Computed values

DFT-r2SCAN gives Ir6Pd2B8Br3 (P-1) a volume of 18.8 Å³ per atom.
r²SCAN+U predicts that Ca10V6O25 (P-6) has a volume of 14.3 Å³ per atom.
r²SCAN+rVV10 gives K8Ag8Mg8HfSn7O32 (P1) a volume of 13.3 Å³ per atom.
DFT-HSE06 predicts that ZnGa4GeSi3O15 (P21/m) has a volume of 11.9 Å³ per atom.
r²SCAN+D4 predicts that rhombohedral graphite (C) has a volume of 8.8 Å³ per atom. As measured, it has a volume of 8.74 Å³/atom (diffraction).
r²SCAN+U+rVV10 predicts that V4O9 (C2/m) has a volume of 11.9 Å³ per atom. Measurements on V4O9 (Pnma) find a volume of 11.76 Å³/atom (diffraction).
DFT-r2SCAN gives LiBiS2 (Fdd2) a volume of 21.7 Å³ per atom.
r²SCAN+rVV10 predicts that Cs2AgTaTe4 (Fddd) has a volume of 40.2 Å³ per atom.
r²SCAN+rVV10 gives Ba9Hg2Se9 (I4/mmm) a volume of 34.9 Å³ per atom.
DFT-r2SCAN predicts that orthorhombic RuB2 has a volume of 9.0 Å³ per atom. Experimentally, it has a volume of 8.97 Å³/atom (diffraction).
DFT-r2SCAN gives Ni8Al2P (I4/mmm) a volume of 11.1 Å³ per atom.
DFT-r2SCAN gives CaIn2As2 (R-3m) a volume of 26.9 Å³ per atom.
DFT-HSE06 predicts that Pb4Ti2Ta2O13 (C2221) has a volume of 13.6 Å³ per atom.
r²SCANh gives K15N16HO16F32 (Cm) a volume of 15.6 Å³ per atom.
DFT-HSE06 gives Ba3Sc2WO9 (P-3m1) a volume of 13.9 Å³ per atom.
DFT-r2SCAN gives BeAl2SiP4 (I-42m) a volume of 18.6 Å³ per atom.
DFT-r2SCAN gives bcc Hf a volume of 22.2 Å³ per atom. When Hf (P63/mmc) is measured, the volume is 22.35 Å³/atom (diffraction).
r²SCAN+rVV10 predicts that K2C2O4 (Pbam) has a volume of 13.8 Å³ per atom. As measured, it has a volume of 14.35 Å³/atom (diffraction).
DFT-r2SCAN predicts that Na3Ba3Ca3ScB6N12 (R3m) has a volume of 14.9 Å³ per atom.
r²SCAN+rVV10 predicts that Li3IrPd4Cd4In4 (Fm-3m) has a volume of 16.9 Å³ per atom.
optB88-vdW predicts that CaAl2Te4 (R-3m) has a volume of 33.4 Å³ per atom.
DFT-r2SCAN gives Ni12In10SnBi3 (R3m) a volume of 19.1 Å³ per atom.
DFT-r2SCAN gives SnHPO3 (P-3) a volume of 17.9 Å³ per atom. Experimentally, SnHPO3 (Cc) has a volume of 14.62 Å³/atom (295 K, diffraction).
DFT-r2SCAN gives Ta2O5 (P6/mmm) a volume of 20.7 Å³ per atom. As measured, Ta2O5 (Pmmm) has a volume of 12.73 Å³/atom (diffraction).